ordered InP₀.₂As₀.₆Sb₀.₂ in Cm, neutral Sb antisite on the As site (Sb_As) (site 1 of 3), 30-atom simulation cell, with respect to the elemental phases
functional: MACE-MPA-0 (machine-learned potential)
formation energy: 0.36 eV

TaNbN2 in P3m1
functional: LAK
remark: doubtful: it includes the strain energy of another functional's geometry
enthalpy of formation: -1.20 eV per atom

tetragonal LaOCl in P4/nmm, (100) surface, 8.3 Å film
functional: PBE+D3(BJ)
conduction band minimum below the vacuum level: 1.56 eV

(010) Ba₂CuO₃ surface in Immm, d_slab = 4.1 Å
functional: GGA-PBEsol
specific surface energy: 0.71 J/m^2

ordered PtSSe₀.₅Te₀.₅ in P3m1, 2D slab, 3-layer stack
functional: PBE+D3(BJ)
mean density of states in a window of roughly ±0.2 eV centred on EF: 0.201 states/eV per atom

(010) PtPdSi₂ surface in P2₁/m, d_slab = 5.4 Å
functional: GGA-PBE
average nearest-neighbor distance: 2.406 Å
separation of the film's two opposite outermost atomic planes: 3.412 Å
minimum nearest-neighbour distance: 2.384 Å

ordered CdSe₀.₈Te₀.₂ in I-4m2, Bi substituting for Se (Bi_Se) (site 2 of 2), with 25% bismuth
functional: GGA-PBE
length of lattice vector a: 4.400 Å
c: 33.76 Å
average of the 4 shortest interatomic distances from the doping site: 2.964 Å
lattice volume change on a per-atom basis: 5.312 %

(010) TiPtSi₂ surface in P2₁/m, d_slab = 5.6 Å
functional: GGA-PBEsol
specific surface energy: 1.94 J/m^2

RuIr in P-6m2, (11-20) surface, 9.5 Å film
functional: GGA-PBEsol
remark: doubtful
mean density of states in a window of roughly ±0.2 eV centred on EF: 1.343 states/eV per atom

(11-20) δ-WN surface in P-6m2, d_slab = 7.2 Å
functional: GGA-PBE
average nearest-neighbor distance: 2.142 Å
separation of the film's two opposite outermost atomic planes: 5.608 Å
minimum nearest-neighbour distance: 2.107 Å

Al₆As₂PSb₃ in P31m
functional: SevenNet-0+D3(BJ) (machine-learned potential)
atomic volume: 25.2 A^3/atom

(100) ordered Sn₀.₅Ge₀.₅O₂ surface in Cmmm, d_slab = 12.9 Å
functional: GGA-PBEsol
average nearest-neighbor distance: 1.912 Å
separation of the film's two opposite outermost atomic planes: 12.57 Å
minimum nearest-neighbour distance: 1.811 Å

K₂PtCl₄ in P4/mmm, Sb substituting for Pt (Sb_Pt), with 16.7% antimony
functional: GGA-PBE
remark: doubtful
net spin magnetization integrated over the cell: 1.013 μ_B
maximum site-projected spin moment: 0.325 μ_B

Al₂PbGeI₂ in P3m1, 2D slab, 1-layer-thick film
functional: PET-OMAD-S (machine-learned potential)
remark: doubtful: it includes the strain energy of another functional's geometry
enthalpy of formation: -0.17 eV per atom

LaAlO3 in I4/mcm
functional: LAK
computed widest gap in the density of states around EF: 4.224 eV
computed electronic gap between occupied and empty levels: 4.224 eV
observed: LaAlO3 (rhombohedral perovskite, R-3c): band gap = 5.5 eV (single crystal, 300 K, VUV optical absorption)

(100) t-HfO₂ surface, d_slab = 12.4 Å
functional: HSE06@PBE
ionization energy: 6.61 eV

SrCaIr₃O₈ in R3m, Cl substituting for O (Cl_O) (site 3 of 4), 1 of 16 replaced
functional: GGA-PBE
mean density of states in a window of roughly ±0.4 eV centred on EF: 0.442 states/eV per atom

(11-20) HfWVC₃ surface in P3m1, d_slab = 7.8 Å
functional: GGA-PBEsol
computed bandgap energy: 0.00 eV

Ti4Co4Sb3As in P-43m
functional: GGA-PBE
electron effective mass m*: 2.34 m₀

1T-VS₂ in P-3m1, 2D slab, 1-layer-thick film
functional: rev-vdW-DF2
enthalpy of formation: -0.97 eV per atom

Fe₂CoRh in Fm-3m
functional: PET-OMat-S (machine-learned potential)
transverse sound velocity vt of the polycrystalline aggregate: 2.338 km/s
Debye temperature from elastic wave velocities: 336.9 K

ordered Ga₀.₅Al₀.₅P in P-4m2, Mg substituting for Ga (Mg_Ga), 1 of 8 replaced
functional: GGA-PBEsol
remark: doubtful
substitutional energy: 0.80 eV

cubic SrF₂ in Fm-3m
functional: r²SCAN+D3(BJ)-ATM
atomic volume: 16.1 A^3/atom
observed: volume = 15.54 Å³/atom (diffraction)

InAs in Pa-3, (001) surface, 3.8 Å film
functional: r²SCAN
ionization energy: 5.54 eV
observed: InAs (F-43m): ionisation energy = 5.3 eV (photoemission threshold)

(110) chalcopyrite ZnSnP₂ surface, d_slab = 4.0 Å
functional: GGA-PBE
computed bandgap energy: 1.19 eV
observed: bulk ZnSnP2 (chalcopyrite, I-42d): band gap = 1.45 eV

HfWN₂ in P-6m2, Nb substituting for W (Nb_W), with 25% niobium
functional: GGA-PBE
length of lattice vector a: 2.962 Å
c: 5.883 Å
average of the 6 shortest interatomic distances from the doping site: 2.198 Å
lattice volume change on a per-atom basis: 0.596 %

GaAl7As8 in P-4m2, Si substituting for Al (site 3 of 3), 1 in 14
functional: GGA-PBEsol
remark: doubtful
net spin magnetization integrated over the cell: 0.001 μ_B
maximum site-projected spin moment: 0.000 μ_B

(100) PdS₂ surface in Pbca, d_slab = 8.3 Å
functional: LDA
WF: 5.60 eV

Hf3TiC2N2 in P4mm
functional: PET-OMAD-S (machine-learned potential)
enthalpy of formation: -1.48 eV per atom

(110) LiH surface in Fm-3m, d_slab = 8.5 Å
functional: GGA-PBE
specific surface energy: 0.72 J/m^2

hexagonal La2O2S in P-3m1, (10-11) surface, 6.2 Å film
functional: GGA-PBEsol
specific surface energy: 0.59 J/m^2

tetragonal BiOCl in P4/nmm, 2D slab, 1-layer-thick film
functional: HSE06@PBE
computed smallest valence-to-conduction band gap at the same k-point: 4.709 eV
observed: bulk BiOCl (P4/nmm): smallest direct gap = 3.5 eV (298 K, optical absorption)